Calculated properties

compound	symmetry	case	observed	theory	remark	result
Ge2Sb2SeSTe3	Cm	at p = 8 GPa	-	PET-MAD-S 1.6 (machine-learned potential)	-	V/N 25.0 Å³/atom
CrFePt2	Pmmm	-	-	PET-OMat-S (machine-learned potential)	-	V/N 13.4 Å³/atom
AlB5As6	P-6m2	-	-	PBE+D3(BJ)	without LO-TO splitting	highest Γ-point phonon frequency 740 cm^-1
ZrSiC2	P63mc	-	-	PBEsol	-	heat of formation 0.00 eV per atom
In5GaSe6	-	isolated sheet	-	PBEsol	doubtful	ionization potential 5.97 eV
Ti2NbGe6	C222	-1% isotropic strain within the (010) plane	-	PET-OMat-S (machine-learned potential)	-	V/N 16.0 Å³/atom
TaPF	Cmmm	-	-	PW91	without LO-TO splitting	highest Γ-point phonon frequency 457 cm^-1
MoCrO5S	Pm	-	-	PBE+D3(BJ)	-	cell length a 4.292 Å; lattice parameter b 6.195 Å; lattice parameter c 5.556 Å; calculated density 3.147 g/cc; mean distance to the closest neighbouring atom 1.723 Å; conventional unit cell angle β 111.7 degrees
TaGe2	P6222	+0.75% biaxial strain in the (0001) plane	unstrained TaGe2 (P6222): volume 15.79 Å³/atom (diffraction)	PW91	-	V/N 16.8 Å³/atom
Ca2CuO2Cl2 (calcium copper oxychloride)	I4/mmm	-	-	PBEsol+D3	-	DOS within ~0.2 eV of EF 0.118 states/eV per atom
MgZnO2	P3m1	at p = 15 GPa	MgZnO2 (alloy, P63mc): band gap 4.5 eV (film)	PBE	-	theoretical Eg^dir 1.975 eV
α-lithium gallate	-	-	-	PET-OMat-S (machine-learned potential)	-	lowest zone-centre optic mode frequency (negative when imaginary) 177.1 cm^-1
cubic perovskite barium titanate	-	-	band gap 3.41 eV (thermal gap from high-temperature equilibrium conductivity (above 600 C), conductivity minimum vs PO2)	HSEsol	-	theoretical Eg 3.19 eV
ZnGeN2 (zinc germanium nitride)	P3m1	at the lattice parameters of ZnSiN2	-	PBE	-	mean distance to the closest neighbouring atom 1.841 Å
Ta4CN	P312	-	-	PET-OMat-S (machine-learned potential)	-	heat of formation -0.80 eV per atom
C15 LaNi2	-	+1.5% (111) biaxial strain, out-of-plane dimension fixed	-	MACE-MPA-0 (machine-learned potential)	-	lowest zone-centre optic mode frequency (negative when imaginary) 85.05 cm^-1